Calculated properties

Calculations on FeMnPtPd2Ni3 (Pm) (at 6 GPa) with hybrid DFT (HSE06) (remark: doubtful: the cell isn't fully relaxed) yield a D(E) averaged from about 0.2 eV below to about 0.2 eV above EF of 0.361 states/eV per atom, a degree of spin polarisation around EF of -34.21 % and a highest spin magnetic moment among all atomic sites of 4.192 μ_B.
Calculations on tetragonal CuPd5Ti2 (I4/mmm, No. 139) (in the Mn2Pd5Cu lattice) with DFT (PBEsol) yield a D(E) averaged from about 0.2 eV below to about 0.2 eV above EF of 1.071 states/eV per atom, a degree of spin polarisation around EF of 44.62 % and a highest spin magnetic moment among all atomic sites of 0.337 μ_B.
Calculations on cubic AgCa (Pm-3m, No. 221) with rSCAN yield a D(E) averaged from about 0.2 eV below to about 0.2 eV above EF of 0.745 states/eV per atom and a Fermi-surface average of vF of 6.389 10⁵ m/s.
Calculations on orthorhombic Ni3MnSc2 (Cmmm, No. 65) (uniaxial ε_[001] = +1.6%, ε⊥ = 0) with DFT (LDA) yield a D(E) averaged from about 0.2 eV below to about 0.2 eV above EF of 0.748 states/eV per atom, a degree of spin polarisation around EF of -27.10 % and a highest spin magnetic moment among all atomic sites of 3.261 μ_B.
Calculations on orthorhombic MoTa4Si3 (Cmmm, No. 65) (at p = 2 GPa) with DFT (PBEsol) yield a D(E) averaged from about 0.2 eV below to about 0.2 eV above EF of 0.593 states/eV per atom.
Calculations on monoclinic BiInSe2 (C2/c, No. 15) (in the InBiS2 lattice) with DFT (r2SCAN) yield a D(E) averaged from about 0.2 eV below to about 0.2 eV above EF of 0.166 states/eV per atom.
When unstrained CaMn2P2 (P-3m1) is measured, the ordered moment is 4.2 μB (single crystal, for Mn, 6 K, single-crystal neutron diffraction). With DFT (LDA), we obtain for CaMn2P2 (I4/mmm) (+0.5% biaxial strain in the (001) plane) a D(E) averaged from about 0.2 eV below to about 0.2 eV above EF of 0.790 states/eV per atom, a degree of spin polarisation around EF of -26.62 % and a highest spin magnetic moment among all atomic sites of 0.849 μ_B.
With optB88-vdW, we obtain for ScZrP2 (R-3m) (-1.2% uniaxial strain along [0001]) a D(E) averaged from about 0.2 eV below to about 0.2 eV above EF of 0.396 states/eV per atom and a Fermi-surface average of vF of 5.987 10⁵ m/s.
Calculations on 1T-platinum ditelluride (under biaxial strain of +2% in the (0001) plane, other dimensions fixed) with DFT (PBEsol) yield a D(E) averaged from about 0.2 eV below to about 0.2 eV above EF of 0.428 states/eV per atom, a Fermi-surface average of vF of 5.320 10⁵ m/s, a strain energy Es of 12.00 meV per atom and a mean in-plane stress (negative in compression) of 4.021 GPa.
With DFT (r2SCAN), we obtain for tetragonal lead dioxide (I41/amd, No. 141) (under biaxial strain of +3% in the (100) plane) (remark: doubtful) a D(E) averaged from about 0.2 eV below to about 0.2 eV above EF of 0.620 states/eV per atom.
With MGGAC, we obtain for tetragonal Al5SiS4 (I4/m, No. 87) (at p = 4 GPa) a D(E) averaged from about 0.2 eV below to about 0.2 eV above EF of 0.236 states/eV per atom.
Calculations on orthorhombic Ga2CuTi (Cmcm, No. 63) with DFT (PBEsol) yield a D(E) averaged from about 0.2 eV below to about 0.2 eV above EF of 0.661 states/eV per atom, a modulus of rigidity (Hill average) of 51.79 GPa, an isotropic Young's modulus in the Voigt–Reuss–Hill (VRH) scheme of 136.9 GPa, a ν_VRH of 0.322, a vL (polycrystal) of 5.230 km s⁻¹ and a speed of sound (shear waves, polycrystal) of 2.682 km s⁻¹.
With MS2, we obtain for tetragonal Zr2TiLiO6 (I4/m, No. 87) (in the LiTiPb2O6 lattice) a D(E) averaged from about 0.2 eV below to about 0.2 eV above EF of 0.259 states/eV per atom, a degree of spin polarisation around EF of 92.66 % and a highest spin magnetic moment among all atomic sites of 0.364 μ_B.
Calculations on monoclinic ZnAu5Ag4 (P2/m, No. 10) with DFT (PBEsol) yield a D(E) averaged from about 0.2 eV below to about 0.2 eV above EF of 0.282 states/eV per atom.
Calculations on tetragonal Bi2Sc2K2S (I4/mmm, No. 139) with hybrid DFT (HSE06) yield a D(E) averaged from about 0.2 eV below to about 0.2 eV above EF of 0.113 states/eV per atom.
With OFR2, we obtain for CsCl-type RhIn (Pm-3m) (+0.5% biaxial strain in the (110) plane) a D(E) averaged from about 0.2 eV below to about 0.2 eV above EF of 0.602 states/eV per atom, a Fermi-surface average of vF of 3.802 10⁵ m/s, a strain energy Es of 0.441 meV per atom and a mean in-plane stress (negative in compression) of 1.087 GPa.
With rev-vdW-DF2, we obtain for Hf3SSeTe4 (P3m1) (at 4 GPa) a D(E) averaged from about 0.2 eV below to about 0.2 eV above EF of 0.288 states/eV per atom.
Calculations on hexagonal CuPtSr2 (P63/mmc, No. 194) (under biaxial strain of +3% in the (0001) plane, other dimensions fixed) with hybrid DFT (HSE06) yield a D(E) averaged from about 0.2 eV below to about 0.2 eV above EF of 0.622 states/eV per atom, a strain energy Es of 15.12 meV per atom and a mean in-plane stress (negative in compression) of 2.432 GPa.
With DFT (r2SCAN), we obtain for cubic In2Au (Fm-3m, No. 225) (-0.75% axial strain in the [111] direction) a D(E) averaged from about 0.2 eV below to about 0.2 eV above EF of 0.331 states/eV per atom, a Fermi-surface average of vF of 12.07 10⁵ m/s, a strain energy Es of 0.064 meV per atom and a uniaxial stress (+ tensile, − compressive) of -0.285 GPa.
Calculations on tetragonal Ni3PdV2 (P4/mmm, No. 123) with hybrid DFT (HSE06) yield a D(E) averaged from about 0.2 eV below to about 0.2 eV above EF of 0.644 states/eV per atom, a modulus of rigidity (Hill average) of 67.53 GPa, an isotropic Young's modulus in the Voigt–Reuss–Hill (VRH) scheme of 183.3 GPa, a second-order elastic constant C11 of 394.2 GPa, a second-order elastic constant C12 of 118.5 GPa and a second-order elastic constant C13 of 148.7 GPa.
Calculations on hexagonal Ag3Gd3Si2Ge (P-62m, No. 189) with PBEsol+SOC yield a D(E) averaged from about 0.2 eV below to about 0.2 eV above EF of 0.184 states/eV per atom, a highest spin magnetic moment among all atomic sites of 6.768 μ_B and a magnitude of the largest atomic orbital magnetic moment of 0.038 μ_B.
Calculations on tetragonal Al2OsB2 (P4/mbm, No. 127) with PBEsol+SOC yield a D(E) averaged from about 0.2 eV below to about 0.2 eV above EF of 0.244 states/eV per atom.
With DFT (r2SCAN), we obtain for Sc3PtAu2 (P4/mmm) (remark: doubtful) a D(E) averaged from about 0.2 eV below to about 0.2 eV above EF of 0.651 states/eV per atom.
With MN15-L, we obtain for tetragonal Sn2Ga2Y2N (I4/mmm, No. 139) a D(E) averaged from about 0.2 eV below to about 0.2 eV above EF of 0.368 states/eV per atom.